Simulation summary

[PBEsol] In4Sb3P (space group P-43m, #215): Voigt–Reuss–Hill shear modulus = 22.24 GPa, polycrystalline Young's modulus (Hill) = 57.70 GPa, elastic modulus C11 = 67.65 GPa, elastic modulus C12 = 37.29 GPa, elastic modulus C44 = 28.73 GPa, Poisson's ratio (Hill) = 0.297
[PBEsol] thallium lutetium telluride (TlLuTe2) (space group R-3m, #166) (remark: doubtful: it includes the strain energy of another functional's geometry): formation energy per atom = -0.92 eV/atom
[PET-MAD-S 1.6+D3(BJ) (machine-learned potential)] SnPtS4 (space group P2/m): volume = 20.7 A^3/atom
[PBEsol] Si4CGe3 (space group Amm2, #38), +1% strain along the [010] axis, no transverse cell relaxation: mean nearest-neighbor separation = 2.210 angstrom, shortest bond length from C to its first coordination sphere = 2.107 angstrom, distance from carbon to the furthest atom in its first coordination sphere = 2.122 angstrom
[r2SCAN] Ag-Zn-Sn compound Ag6ZnSn (space group Pmm2, #25), under 5 GPa: volume = 16.9 A^3/atom
[PET-MAD-S 1.6 (machine-learned potential)] SnSi3C2Ge2 (space group Pm, #6): formation energy per atom = 0.27 eV/atom
[PBEsol] lanthanum yttrium lutetium oxide (LaYLu2O6) (space group P4/mmm, #123) (remark: doubtful): mh* (harmonic average over directions) = 0.791 mₑ
[PBE0@PBE] cadmium zinc oxide (CdZn3O4) (space group Cm, #8), +3.6% biaxial strain parallel to (001): theoretical minimum direct energy gap = 2.535 eV [measured: CdZn3O4 (alloy, P63mc): band gap 2.46 eV (film, near-band-edge luminescence)]